Calculated properties

GGA-PBE predicts that Rb2Cd2Cl3I3 in P-4m2 has a mass density of 3.998 g cm⁻³, an average nearest-neighbor distance of 3.004 Å, a length of lattice vector a of 5.655 Å, a unit cell dimension c of 11.46 Å and an average distance from the Rb site to its 12 nearest neighbors of 4.020 Å.

GGA-PBEsol predicts that Cu3Au-type MnNi₃ has a total magnetic moment per atom of 1.16 Bohr magnetons per atom. When it is measured, the saturation moment per atom is 1.1 μB (Cu3Au(L1_2) type, ordered, extrapolated to 0 K, highest reported value).

r2SCAN+rVV10 gives BN in P6̄m2, No. 187 a mean atomic volume of 8.7 Å³ per atom. As measured, BN (F-43m) has a volume of 5.91 Å³/atom (diffraction).

AM05 gives In₃GaAsBi₃ in Pmm2, No. 25 (lattice fixed to that of In₃GaAsSb₃) (remark: doubtful) a density of states N(E) averaged over approximately E_F ± 0.2 eV of 0.074 states/eV per atom.

PBE+D3 predicts that γ-TeO₂ has a computed bandgap energy of 2.84 eV. Experimentally, TeO2 (P41212) has an optical gap of 3.69 eV (from a Tauc plot for an indirect gap, at room temperature, by diffuse reflectance, on a powder).

GGA-PBEsol gives MnP-type NiSi in Pnma, No. 62 a mean atomic volume of 11.9 Å³ per atom. In the lab, NiSi (Pnma) shows a volume of 12.09 Å³/atom (diffraction).

GGA-PBE gives ordered HgS₀.₂₅Se₀.₂₅Te₀.₅ in Pmm2, No. 25 a density of states N(E) averaged over approximately E_F ± 0.2 eV of 0.521 states/eV per atom.

GGA-PBEsol gives C₃Si in P4̄m2, No. 115 (under biaxial strain of +1% in the (001) plane) a static k value of 8.8.

PET-OMat-S (machine-learned potential) gives SnWO5 in Pmn21 (remark: doubtful; without LO-TO splitting) a highest Γ-point phonon frequency of 930 cm⁻¹.

GGA-PBEsol gives ordered Cd₀.₅Zn₀.₅Se₀.₅Te₀.₅ in P3m1, No. 156 a computed bandgap energy of 0.00 eV.

GGA-PBE predicts that CuAu-type PtNi has a density of states N(E) averaged over approximately E_F ± 0.4 eV of 1.740 states/eV per atom.

PBE+D4+U predicts that B3 ZnO ([001], [110] shear strain component = +5.4%) has a lowest optical-branch frequency at the BZ center (negative for an imaginary mode) of 392.2 cm⁻¹.